Calculations on orthorhombic Pb3Ga8 in Immm with PET-OMat-S (machine-learned potential) (remark: without LO-TO splitting) yield a top zone-centre optical mode of 220 cm⁻¹.
With PET-OMAD-S+D3(BJ) (machine-learned potential), we obtain for rhombohedral ZrRuN2 in R-3m (+2% biaxial (0001) strain at constant perpendicular cell length) (remark: without LO-TO splitting) a top zone-centre optical mode of 581 cm⁻¹.
Calculations on monoclinic Co3Al5 in Pm with PET-OMat-S (machine-learned potential) (remark: without LO-TO splitting) yield a top zone-centre optical mode of 481 cm⁻¹.
With MACE-MPA-0 (machine-learned potential), we obtain for ZnSiO3 in Pnma (remark: without LO-TO splitting) a top zone-centre optical mode of 803 cm⁻¹.
Calculations on orthorhombic WTeO6 in Pmm2 with PET-MAD-S 1.6 (machine-learned potential) (remark: without LO-TO splitting) yield a top zone-centre optical mode of 955 cm⁻¹.
With DFT-PBEsol, we obtain for tetragonal ordered W0.75Mo0.25O3 in P4 (biaxially strained by -1% in the (100) plane) (remark: without LO-TO splitting) a top zone-centre optical mode of 1056 cm⁻¹.
Calculations on tetragonal Ga2BC2 in I4/mmm with MACE-MPA-0 (machine-learned potential) (remark: without LO-TO splitting) yield a top zone-centre optical mode of 1403 cm⁻¹.
Calculations on monoclinic ordered NbAs0.25P0.75 in C2 with PET-OMAD-S (machine-learned potential) (remark: without LO-TO splitting) yield a top zone-centre optical mode of 381 cm⁻¹.
Calculations on rhombohedral AgLi3Se2 in R-3m with DFT-PBE (remark: without LO-TO splitting) yield a top zone-centre optical mode of 435 cm⁻¹.
With DFT-PBEsol, we obtain for Y2Sc3N5 in R-3m (remark: without LO-TO splitting) a top zone-centre optical mode of 603 cm⁻¹.
Calculations on hexagonal Cs3AgO in P6_3/mmc with DFT-PBEsol (remark: without LO-TO splitting) yield a top zone-centre optical mode of 315 cm⁻¹.
With PBE+D3(BJ), we obtain for 1T-HfS2 in P-3m1 (biaxially strained by +1.5% in the (0001) plane) (remark: without LO-TO splitting) a top zone-centre optical mode of 325 cm⁻¹. In the lab, unstrained HfS2 (1T, P-3m1) shows a highest zone-centre phonon of 337.4 cm⁻¹ (single crystal, 300 K, Raman scattering).
Calculations on cubic InAs in F-43m (biaxially strained by +2% in the (110) plane) with SevenNet-l3i5 (machine-learned potential) (remark: without LO-TO splitting) yield a top zone-centre optical mode of 196 cm⁻¹. In the lab, unstrained InAs (F-43m) shows a highest zone-centre phonon of 217 cm⁻¹ (at room temperature, by Raman scattering).
Calculations on orthorhombic CoNi2TiAl4 in Pmmm with SevenNet-l3i5 (machine-learned potential) (remark: without LO-TO splitting) yield a top zone-centre optical mode of 405 cm⁻¹.
With PET-MAD-S 1.6+D3(BJ) (machine-learned potential), we obtain for a 2D sheet of ordered In0.5Ga0.5S (remark: without LO-TO splitting) a top zone-centre optical mode of 335 cm⁻¹.
With PET-MAD-S 1.6 (machine-learned potential), we obtain for hexagonal ordered Mg0.5Cd0.5Se in P6_3mc (remark: without LO-TO splitting) a top zone-centre optical mode of 323 cm⁻¹.
Calculations on hexagonal LiRh in P-6m2 with DFT-PBEsol (remark: without LO-TO splitting) yield a top zone-centre optical mode of 434 cm⁻¹.
With PET-OMat-S (machine-learned potential), we obtain for AgCuAl in I4mm (remark: without LO-TO splitting) a top zone-centre optical mode of 241 cm⁻¹.
Calculations on Ga6SbBi5 in Cm with PET-MAD-S 1.6 (machine-learned potential) (remark: without LO-TO splitting) yield a top zone-centre optical mode of 201 cm⁻¹.
With DFT-PBE, we obtain for anatase TiO2 in I41/amd (+3% biaxial strain in the (001) plane) (remark: without LO-TO splitting) a top zone-centre optical mode of 543 cm⁻¹. In the lab, unstrained TiO2 (anatase, I41/amd) shows a highest zone-centre phonon of 639 cm⁻¹ (powder, Raman).
Calculations on orthorhombic CuAl5 in Pmmn with PET-OMat-S (machine-learned potential) (remark: without LO-TO splitting) yield a top zone-centre optical mode of 348 cm⁻¹.
Calculations on tetragonal YAgTi2O6 in I-42m with DFT-PBE (remark: without LO-TO splitting) yield a top zone-centre optical mode of 772 cm⁻¹.
Calculations on wurtzite InP in P6_3mc with PET-OMAD-S (machine-learned potential) (remark: without LO-TO splitting) yield a top zone-centre optical mode of 321 cm⁻¹. In experiments on InP (zinc blende (B3), F-43m), the highest zone-centre phonon is 306.9 cm⁻¹ (confocal micro-Raman).
Calculations on tetragonal BiCrO3 in P4mm with MACE-MPA-0 (machine-learned potential) (remark: not the ground state; without LO-TO splitting) yield a top zone-centre optical mode of 612 cm⁻¹.
With PET-OMat-S (machine-learned potential), we obtain for orthorhombic Co2PtPd2Ni3 in Pmm2 (remark: without LO-TO splitting) a top zone-centre optical mode of 241 cm⁻¹.
With SevenNet-0 (machine-learned potential), we obtain for cubic Cs2AuInBr6 in Fm-3m (in the unit cell of Cs2AgInBr6) (remark: without LO-TO splitting) a top zone-centre optical mode of 134 cm⁻¹.
With PET-MAD-S 1.6 (machine-learned potential), we obtain for Cs2SnGeCl6 in P4/mmm (remark: without LO-TO splitting) a top zone-centre optical mode of 236 cm⁻¹.
Calculations on tetragonal ordered GeSe0.5Te0.5 in P4/mmm (external pressure of 1 GPa) with DFT (LDA) (remark: without LO-TO splitting) yield a top zone-centre optical mode of 109 cm⁻¹.
Calculations on a 2D sheet of AlP with DFT-PBE (remark: without LO-TO splitting) yield a top zone-centre optical mode of 524 cm⁻¹.
Calculations on alpha-cristobalite SiO2 in P4_12_12 (external pressure of 8 GPa) with DFT-PBEsol (remark: without LO-TO splitting) yield a top zone-centre optical mode of 1128 cm⁻¹. Experiment gives SiO2 (P41212) at ambient pressure a highest zone-centre phonon of 1196 cm⁻¹ (powder, infrared spectroscopy).
Calculations on trigonal InAl5As6 in P3m1 with DFT-PBEsol (remark: without LO-TO splitting) yield a top zone-centre optical mode of 379 cm⁻¹.
Calculations on hexagonal WP in P-6m2 with DFT-PBE (remark: without LO-TO splitting) yield a top zone-centre optical mode of 397 cm⁻¹.